{"compound": "Ca2Au2SbP", "space_group": "P3m1, trigonal", "method": "r2SCAN", "bulk modulus K [GPa]": 63}
{"compound": "VW5Cr4", "space_group": "P4/mmm, tetragonal", "method": "r2SCAN", "bulk modulus K [GPa]": 292}
{"compound": "HfRhAu", "space_group": "P4/nmm", "method": "r2SCAN", "bulk modulus K [GPa]": 176}
{"compound": "Ti2Ge", "space_group": "P63/mmc, hexagonal", "method": "r2SCAN", "bulk modulus K [GPa]": 137}
{"compound": "MoPd5Au2", "space_group": "I4/mmm, tetragonal", "method": "r2SCAN", "bulk modulus K [GPa]": 186}
{"compound": "MgNiRh2C", "space_group": "P4/mmm, tetragonal", "method": "r2SCAN", "bulk modulus K [GPa]": 210}
{"compound": "LaScNiP2", "space_group": "P63mc", "method": "r2SCAN", "bulk modulus K [GPa]": 111}
{"compound": "NbNi6Al", "space_group": "P4/mmm, tetragonal", "method": "r2SCAN", "bulk modulus K [GPa]": 216}
{"compound": "Sr2Au4Ga3Si", "space_group": "P-4m2", "method": "r2SCAN", "bulk modulus K [GPa]": 80}
{"compound": "Nb2V3Pt", "space_group": "P63/mmc, hexagonal", "method": "r2SCAN", "bulk modulus K [GPa]": 220}
{"compound": "YScO3", "space_group": "P63cm, hexagonal", "method": "r2SCAN", "bulk modulus K [GPa]": 162}
{"compound": "Nb2F5", "space_group": "Im-3m, cubic", "method": "r2SCAN", "bulk modulus K [GPa]": 75}
{"compound": "Nd3Si2O8Cl", "space_group": "Pnma", "method": "r2SCAN", "bulk modulus K [GPa]": 119}
{"compound": "hexagonal Li2O2", "expt.": "bulk modulus 94.77 GPa (powder, synchrotron XRD in a diamond anvil cell to 57 GPa)", "method": "r2SCAN", "bulk modulus K [GPa]": 81}
{"compound": "PdAuF6", "space_group": "P-1, triclinic", "method": "r2SCAN", "bulk modulus K [GPa]": 35}
{"compound": "VFeB4", "space_group": "P6/mmm, hexagonal", "method": "r2SCAN", "bulk modulus K [GPa]": 231}
{"compound": "ZnMn2CrO6", "space_group": "P1, triclinic", "method": "r2SCAN+U", "bulk modulus K [GPa]": 198}
{"compound": "Y2Cl3", "space_group": "C2/m, monoclinic", "method": "r2SCAN+rVV10", "bulk modulus K [GPa]": 36}
{"compound": "TaNbNiP", "space_group": "P21/m, monoclinic", "method": "r2SCAN", "bulk modulus K [GPa]": 237}
{"compound": "YRu4As12", "space_group": "Im-3, cubic", "method": "r2SCAN", "bulk modulus K [GPa]": 137}
{"compound": "La2Co2Te", "space_group": "P63/mmc, hexagonal", "method": "r2SCAN", "bulk modulus K [GPa]": 68}
{"compound": "Ba12Zn6Al", "space_group": "Im-3, cubic", "method": "r2SCAN", "bulk modulus K [GPa]": 14}
{"compound": "Sc5Mg3", "space_group": "P4/mmm", "method": "r2SCAN", "bulk modulus K [GPa]": 52}
{"compound": "Sr2Pt6AlB", "space_group": "R-3m, rhombohedral", "method": "r2SCAN", "bulk modulus K [GPa]": 134}
{"compound": "Ca2BiAlO6", "space_group": "P21/c, monoclinic", "method": "r2SCAN", "bulk modulus K [GPa]": 160}
{"compound": "LaScAl4", "space_group": "R-3m, rhombohedral", "method": "r2SCAN", "bulk modulus K [GPa]": 78}
{"compound": "CsFe2P5O16", "space_group": "Pc, monoclinic", "method": "r2SCAN+U", "bulk modulus K [GPa]": 51}
{"compound": "Mg14ZnMnO16", "space_group": "Pmmm, orthorhombic", "method": "r2SCAN+U", "bulk modulus K [GPa]": 168}
{"compound": "Y2In3Ga3", "space_group": "Pmmm", "method": "r2SCAN", "bulk modulus K [GPa]": 66}
{"compound": "AgGaSn3", "space_group": "C2/m, monoclinic", "method": "r2SCAN", "bulk modulus K [GPa]": 49}
{"compound": "Ca3YSb2", "space_group": "Immm, orthorhombic", "method": "r2SCAN+rVV10", "bulk modulus K [GPa]": 43}
{"compound": "Lu(OH)2Cl", "space_group": "Pnma, orthorhombic", "method": "r2SCAN+rVV10", "bulk modulus K [GPa]": 65}